Computed values

CrScS3 (R-3)
functional: r2SCAN meta-GGA
calculated largest eigenvalue gap in the neighborhood of the Fermi level: 1.178 eV
calculated HOMO-LUMO gap: 1.178 eV

AlGa2AsSe3 (Cm), Hg_Al, 1/6 substitution
functional: DFT-LDA
remark: doubtful
calculated largest eigenvalue gap in the neighborhood of the Fermi level: 0.264 eV

WZ indium monophosphide, Al_In, 1/24 substitution
functional: DD-r²SCANH
calculated largest eigenvalue gap in the neighborhood of the Fermi level: 1.748 eV
calculated HOMO-LUMO gap: 1.748 eV
experiment: InP (P63mc): band gap = 1.42 eV (nanostructure, 300 K, photoluminescence)

SnGe2STe2 (Pm), Li_Sn (next to 3 S and 3 Te), 1/4 substitution
functional: DFT-LDA
calculated largest eigenvalue gap in the neighborhood of the Fermi level: 0.336 eV
calculated HOMO-LUMO gap: 0.000 eV